First-principles data

- CdI₂ [#166]: rev-vdW-DF2 volume 37.3 Å³/atom; vs experiment: CdI2 (P3m1): volume 35.47 Å³/atom (diffraction)
- InGa5Sc2N8 [P-42m], -1% uniaxial strain along [001]: PBEsol volume 12.5 Å³/atom
- SnSiO4 [F-43m]: PBE mean electron mass 0.47 m_e
- 3R-InSe, uniaxial [0001] strain of -2%: SevenNet-0+D3(BJ) (machine-learned potential) (remark: without LO-TO splitting) top optical phonon 236 cm-1; vs experiment: unstrained InSe (gamma (layered), R3m): highest zone-centre phonon 227 cm⁻¹ (Raman)
- GaIn₂Lu [#123]: SevenNet-0 (machine-learned potential) elastic constant C44 19.02 GPa, Poisson's ratio (Hill average) 0.403, longitudinal speed of sound in a polycrystal 2.804 km/s, transverse speed of sound in a polycrystal 1.133 km/s, elastic Debye temperature 134.8 K
- Zr₂PbBaO₆ [#123]: WC volume 14.5 Å³/atom
- cubic perovskite SnPbO₃: PBEsol calculated band gap 1.48 eV; vs experiment: SnPbO3 (Fd-3m): band gap 2.8 eV (powder, UV-vis diffuse reflectance)
- HgInO [#123]: AM05 volume 18.9 Å³/atom
- Sn₂CuAg₅ [#25], shear strain of +2.25% between the [010] and [100] directions: MACE-MPA-0 (machine-learned potential) energy relative to the unstrained cell 0.502 meV/atom, shear stress 0.383 GPa
- TiO₂ [#152], (0001) in-plane biaxial strain of +1%: Buckingham (force field) volume 21.5 Å³/atom; vs experiment: unstrained TiO2 (P42/mnm): volume 10.40 Å³/atom (diffraction)
- 2H-WTe2 [P63/mmc]: r2SCAN+rVV10+SOC calculated band gap 0.78 eV; vs experiment: WTe2 (6-layer polytype, Pmn21): band gap 0.03 eV (film, doped, 2 layers, 10 K, ARPES)
- HfSSe [P3m1]: PBE+D3(BJ) lattice constant a 3.655 Å, lattice constant c 5.928 Å, density 7.009 g/cm³, mean distance to the nearest neighbour 2.579 Å
- Pb2ZrHfO6 [R3m]: r2SCAN (remark: doubtful) shortest distance from Pb to its first shell of neighbours 2.436 Å, longest distance from Pb to its first shell of neighbours 2.444 Å
- Al₂Ga₃P₄As [#8], uniaxial [001] strain of +3%: GLLB-SC hole mass (harmonic mean over directions) 0.294 m_e
- CaI₂ [#58]: GW (G₀W₀@PBE) calculated smallest direct gap 5.512 eV
- Mo₂Nb₃ZrN₆ [#156]: PET-OMAD-S (machine-learned potential) shear modulus (Hill average) 185.5 GPa, Young's modulus (Hill average) 462.1 GPa, elastic constant C11 481.9 GPa, elastic constant C12 185.0 GPa, elastic constant C13 185.5 GPa, elastic constant C33 682.2 GPa